## 2H-WTe2 [P63/mmc]
evGW0@r²SCAN results
calculated band gap: 1.15 eV
measured: WTe2 (1T' monolayer, Pmn21): band gap = 0.06 eV (monolayer, film, ARPES)

## Cd2 Mg2 O5 Zn1 [Imm2]
TM results
volume: 13.5 Å³ per atom

## Cd1 Li1 Na1 O2 [P3m1], +3% (11$\bar{2}$0) biaxial strain
PBEsol results
remark: doubtful
static permittivity: 12.0

## Co2 Nb1 Si2 [I4/mmm], +2.4% (100) biaxial strain
LDA results
volume: 12.6 Å³ per atom

## Al2 Pd1 [Fm$\bar{3}$m], +6.75% [110]/[001] shear strain
HSE12 results
lowest optical phonon at the zone centre (negative if imaginary): 225.0 cm⁻¹

## Al1 In1 Nb2 O8 [P2]
PBEsol results
transverse speed of sound in a polycrystal: 3.532 km/s
elastic Debye temperature: 530.2 K

## Co1 Fe2 Ir6 [P$\bar{3}$1m]
PBEsol+DMFT results
largest lasting moment of a d shell in the paramagnet: 1.687 μB
largest instantaneous moment of a d shell: 2.345 μB
mass enhancement of the quasiparticles: 2.289

## anti-rutile Ti$_2$N, uniaxial strain ∥ [110]: -0.75%
PBEsol results
density of states within about 0.2 eV of the Fermi level: 0.481 states/eV per atom
energy relative to the unstrained cell: 0.859 meV/atom
uniaxial stress, positive in tension: -3.022 GPa

## Ba1 La2 O2 [I4/mmm]
MACE-MPA-0 (machine-learned potential) results
shear modulus (Hill average): 16.76 GPa
Young's modulus (Hill average): 43.10 GPa
elastic constant C11: 77.84 GPa
elastic constant C12: 18.25 GPa
elastic constant C13: 19.08 GPa
elastic constant C33: 43.52 GPa

## Ag1 Nb5 [Cmmm], uniaxial strain ∥ [100]: +3%
SG4 results
volume: 17.5 Å³ per atom

## Ag1 Hf1 Ni1 [I4mm]
AM05 results
energy of formation: -0.27 eV per atom

## Ag2 K2 Se4 Zr1 [C2/m]
r²SCANh results
calculated band gap: 0.88 eV